Calculated properties

We ran r2SCAN on Ti2Te (No. 62) and found that its V/N is 19.1 A^3/atom.
We ran r2SCAN on Zr6Nb2O17 (C2) and found that its surface oxygen vacancy formation energy is 4.03 eV.
When LaNi2B2 (I4/mmm) is calculated with r2SCAN, the V/N is 13.5 A^3/atom.
When Ba2YCu4O8 (Cmmm) is calculated with r2SCAN, the magnetic moment per atom is 0.00 μ_B/atom.
When the dilute limit of Mg doping in MgZr15Si16 (No. 8) is calculated with r2SCAN, the dopant solution energy is 0.53 eV, the dopant solution energy at the solubility limit is 0.83 eV, the change in supercell volume induced by a single dopant atom is 0.2 Å3 and the binding energy of the impurity-vacancy pair is 0.19 eV.
We ran r2SCAN on barium copper tin selenide(011) (No. 40) (remark: may be polar) and found that its surface energy γ is 0.41 J/m2.
When V2Re (No. 164) is calculated with r2SCAN, the magnetic moment per atom is 0.00 μ_B/atom.
We ran r²SCAN+rVV10 on CeRuSn (No. 12) and found that its ΔEf is -0.69 eV per atom.
When LaCu5Si3 (No. 62) is calculated with r2SCAN, the magnetic moment per atom is 0.00 μ_B/atom.
We ran the study of adsorption in HSE06 (starting from r²SCAN+rVV10's structures) on the (110) surface of MgSnP2 (I-42d) and found that its ΔE_ads(CO) at the HSE06 level is -0.52 eV.
We ran r²SCAN+rVV10 on LaMgPdSi2 (No. 119) and found that its calculated band gap is 0.00 eV.
We ran r²SCAN+rVV10 on KGaTe2 (No. 43) and found that its V/N is 35.6 A^3/atom.
When the (021) surface of BaCu3S3 (Cmcm) (slab: large) is calculated with the study of adsorption in HSE06+D4 (starting from r²SCAN's structures), the ΔE_H* (HSE06+D4) is -0.77 eV.
When Zn15PtO16 (No. 8) is calculated with r²SCANh, the ρ is 6.26 g/cm^3 and the E_hull (compound itself excluded from the hull) is 94 meV per atom.
We ran r²SCAN+rVV10 on V3Ga2N (No. 213) and found that its ΔEf is -0.73 eV per atom.
We ran r2SCAN on Rb3TaO4 (No. 62) and found that its magnetic moment per atom is 0.00 μ_B/atom.
We ran r2SCAN on rocksalt yttrium monoantimonide and found that its magnetic moment per atom is 0.00 μ_B/atom.
When Ga2Si2O7 (No. 2) is calculated with r2SCAN, the optical dielectric constant calculated with r2SCAN is 3.02.
When MgCdFe2Ti2(PO4)6(01-15) (No. 146) is calculated with r²SCAN+U (remark: perhaps lowered by a distortion), the surface energy γ is 0.81 J/m2.
When ZnBiSb (No. 12) is calculated with r²SCAN+rVV10, the V/N is 29.5 A^3/atom.
We ran r2SCAN on Sc2Mg2Ni (I4/mmm) and found that its ρ is 3.26 g/cm^3, its E_hull (compound itself excluded from the hull) is -2 meV per atom, its cohesive energy (E_coh) is 3.45 eV per atom and its density of states at the Fermi level is 0.46 per eV per atom.
When a neutral selenium vacancy defect in rhombohedral dibismuth triselenide (μ_Se at the Se-rich limit) is calculated with r2SCAN, the ΔEf is 1.84 eV.
We ran the RPA on the bulk modulus (on r²SCAN's orbitals) on scheelite-type yttrium vanadate (No. 88) and found that its RPA bulk modulus is 157 GPa. In experiments on it, the bulk modulus is 138 GPa (powder, high-pressure XRD).
When Nb2AlB6 (No. 191) is calculated with r²SCAN+rVV10, the magnetic moment per atom is 0.00 μ_B/atom.
When Ca2ZrO4 (No. 55) is calculated with r2SCAN, the V/N is 13.2 A^3/atom.
We ran HSE06 on silicon diphosphate (No. 176) and found that its ΔEf is -2.42 eV per atom.
When Li2CaO2 (No. 164) is calculated with r²SCAN+U, at the ground state's structure, the estimated E_CBM − E_5d for Eu²⁺ is 0.91 eV.
When MgGeSb2 (No. 122) is calculated with evGW0 from r²SCAN, the evGW0 direct band gap is 1.17 eV.
We ran DD-RSH-CAM on tetraboron carbide (No. 8) and found that its calculated band gap is 4.04 eV. When B4C (icosahedral, R-3m) is measured, the band gap is 2.0 eV.
When Pr4SbSe3 (No. 65) is calculated with r²SCAN+rVV10 (remark: 4f moments left out), the magnetic moment per atom is 0.00 μ_B/atom.
When CaY (No. 166) is calculated with r2SCAN, the ΔEf is 0.04 eV per atom.
When Sr2GaSbO6 (C2/m) is calculated with r²SCAN+rVV10, the magnetic moment per atom is 0.00 μ_B/atom.